DFT results

Zn2WO4 in C2/c, Sb on W's site
functional: r2SCAN, against HSE06's band edges
defect's deepest level, from the nearer band edge: 0.38 eV

β-Lu2Si2O7
functional: r2SCAN meta-GGA
volume: 12.5 Å³/atom
experiment: volume = 12.51 Å³/atom (293 K, diffraction)